Simulation summary

Calculations on PtSi in P4/nmm, tetragonal with RPA@r2SCAN yield an E_f of -0.56 eV atom⁻¹. Measurements on PtSi (Pnma) find a formation enthalpy of -120 kJ/mol (298.15 K).
With PBEsol+U, we obtain for K2VMnF6 in Fm-3m, cubic a lowest zone-centre optic mode frequency (negative when imaginary) of -63.17 cm-1.
With PBEsol+SOC, we obtain for SnGeMoSiO6 in R3 a DOS within ~0.4 eV of E_F of 0.322 states/eV per atom, a maximum atom-resolved spin moment of 1.592 μ_B and a magnitude of the largest atomic orbital magnetic moment of 0.084 μ_B.
Calculations on La4GeP in P4/mmm with DFT (r2SCAN) yield an average volume per atom of 30.7 Å^3/atom.
Calculations on Ir2In2B in Immm, orthorhombic (at a pressure of 3 GPa) with DFT (LDA) yield a DOS within ~0.2 eV of E_F of 0.312 states/eV per atom.
With Stillinger-Weber (force field), we obtain for Hg2Zn2STe3 in Pm, monoclinic (at a pressure of 2 GPa) a lowest zone-centre optic mode frequency (negative when imaginary) of 34.22 cm-1.
Calculations on Ta2MnVPt4 in Cmmm, orthorhombic with hybrid DFT (HSE06) yield a ΔE_mix vs. I4/mmm TaMnPt2 and I4/mmm TaVPt2 of -0.503 meV/atom, a Poisson's ratio (Voigt–Reuss–Hill average) of 0.299, a longitudinal sound velocity v_l (polycrystalline) of 4.652 km/s, an aggregate shear-wave velocity V_S of 2.493 km/s and a Debye temperature Θ_D from the average sound velocity of 333.6 K.
Calculations on Li3ScBi2 in P-3m1, trigonal (cell parameters taken from Li3TbBi2) with DFT (r2SCAN) yield a DOS within ~0.2 eV of E_F of 0.122 states/eV per atom.